At the PBE0@PBE level, trigonal Ge₂SbAsTe₅ (P3m1, No. 156) (ε_biax = +1% in the (0001) plane) (remark: doubtful: the step to a band edge, which was taken from another method's bands, may not hold here) shows a calculated bandgap energy of 0.89 eV.

According to TPSS, cubic Ge₂HfTiO₆ (Fm3̄m, No. 225) has a calculated bandgap energy of 1.77 eV.

According to r2SCAN+rVV10, monoclinic Mg₃GeO₄ (Cm, No. 8) has a calculated bandgap energy of 2.46 eV.

According to B3LYP, tetragonal MgHfO₃ (P4mm, No. 99) (keeping the MgTiO₃ lattice) has a calculated bandgap energy of 3.97 eV.

According to optB88-vdW, trigonal VMoS₂Se₂ (P3m1, No. 156) has a calculated bandgap energy of 0.00 eV.

At the GGA-PBE level, HfNbCN (R3m) (+3% biaxial strain in the (0001) plane) shows a calculated bandgap energy of 0.00 eV.

At the rev-vdW-DF2 level, TaNbAs2P2 (Cm) (+3% uniaxial strain along [001], other dimensions held) shows a calculated bandgap energy of 0.00 eV.

According to HSEsol, orthorhombic Ti₃ZrO₈ (Pmm2, No. 25) has a calculated bandgap energy of 4.33 eV.

At the B3LYP level, LaH3O3 (P63) shows a calculated bandgap energy of 6.19 eV.

According to LDA, hexagonal ZrCo₆Ge₃Si₃ (P6̄m2, No. 187) (ε_biax = +1.6% in the (0001) plane) has a calculated bandgap energy of 0.00 eV.

According to RPBE, tetragonal Pb₂ZrTiO₆ (P4mm, No. 99) has a calculated bandgap energy of 1.77 eV.

In experiments on unstrained Si3N4 (P31c), the optical gap is 5.6 eV (powder, diffuse reflectance edge). At the HSE06@PBE level, α-Si₃N₄ (P31c, No. 159) (ε_biax = -0.5% in the (101̄0) plane) shows a calculated bandgap energy of 6.08 eV.

According to LAK, monoclinic AgCu₂Ge (Pm, No. 6) has a calculated bandgap energy of 0.00 eV.

In experiments on unstrained NiAs2 (β, rammelsbergite, marcasite type, Pnnm), the band gap is 0.05 eV (ceramic, thermal gap, approximate, from data at 400-500 K, resistivity vs temperature). According to HSE06, cubic NiAs₂ (Pa3̄, No. 205) (keeping the PtAs₂ lattice) has a calculated bandgap energy of 0.00 eV.

According to LDA, an isolated sheet of GeBi₂Te₄ (+1.5% in-plane biaxial strain) has a calculated bandgap energy of 0.29 eV.

According to r²SCAN, orthorhombic Hf₃GeO₈ (Pmmm, No. 47) has a calculated bandgap energy of 2.24 eV.

Experimentally, unstrained SiO2 (quartz, P3121) has a band gap of 9.0 eV (approximate). According to PBE+D3(BJ), β-tridymite SiO₂ (P6₃/mmc, No. 194) (uniaxial strain ∥ [0001]: +0.8%) has a calculated bandgap energy of 5.37 eV.

At the GGA-PBE level, TlInNP (R3m) (at 3 GPa) shows a calculated bandgap energy of 0.00 eV.

According to GGA-PBE, Fe2RuNi (P4/mmm) (on the lattice of Fe2CoNi) has a calculated bandgap energy of 0.00 eV.

Measurements on InS (orthorhombic, Pnnm) at ambient pressure find a band gap of 2.11 eV (single crystal, 10 K, optical absorption). According to GGA-PBE, orthorhombic InS (under 1 GPa) has a calculated bandgap energy of 0.68 eV.

According to PBE0@PBE, orthorhombic GeF₂ (Pnma, No. 62) has a calculated bandgap energy of 6.00 eV.

When unstrained CuGaO2 (Pna21) is measured, the band gap is 1.47 eV (powder, diffuse reflectance absorption edge). According to HSE06, beta-CuGaO₂ (ε_biax = -0.5% in the (100) plane) has a calculated bandgap energy of 1.32 eV.

At the GGA-PBE level, rhombohedral TaAlCSi (R3m, No. 160) (keeping the ZrAlCSi lattice) shows a calculated bandgap energy of 0.00 eV.

When unstrained ZnSe (F-43m) is measured, the band gap is 2.6 eV (0 K). At the LDA level, 4H-ZnSe (ε_biax = +3.6% in the (0001) plane) shows a calculated bandgap energy of 0.80 eV.

Experiment gives GaAs (F-43m) a band gap of 1.43 eV (sphalerite, at Γ). At the HSE06@PBE level, zinc-blende GaAs (F-43m) shows a calculated bandgap energy of 0.86 eV.

According to GW (G₀W₀@PBEsol), trigonal BaMg₂P₂ (P3̄m1, No. 164) (biaxially strained by +2.25% in the (0001) plane, cell otherwise fixed) has a calculated bandgap energy of 1.85 eV.

According to HSE06@PBE, CsRbMg2I6 (P-6m2) has a calculated bandgap energy of 4.01 eV.

As measured, unstrained MnS2 (Pa-3) has a band gap of 2.0 eV (approximate value quoted from Zhou et al.). According to GGA-PBEsol, cubic MnS₂ (Fd3̄m, No. 227) (uniaxial strain ∥ [111]: +0.75%) has a calculated bandgap energy of 0.00 eV.

At the GGA-PBE level, rhombohedral InGa₂AlAs₄ (R3m, No. 160) (remark: doubtful: the gap is so narrow that the bands may be crossed or inverted) shows a calculated bandgap energy of 0.03 eV.

At the HSE06+D3(BJ) level, AgAu2N (P4/mmm) (-1% biaxial strain in the (001) plane) shows a calculated bandgap energy of 0.53 eV.

According to HSE06@PBE, trigonal MgPb₂Zn₅Te₈ (P3m1, No. 156) has a calculated bandgap energy of 1.41 eV.

At the GW (G₀W₀@PBE) level, orthorhombic BaPbAsBr (Pmm2, No. 25) (keeping the BaPbAsI lattice) shows a calculated bandgap energy of 0.93 eV.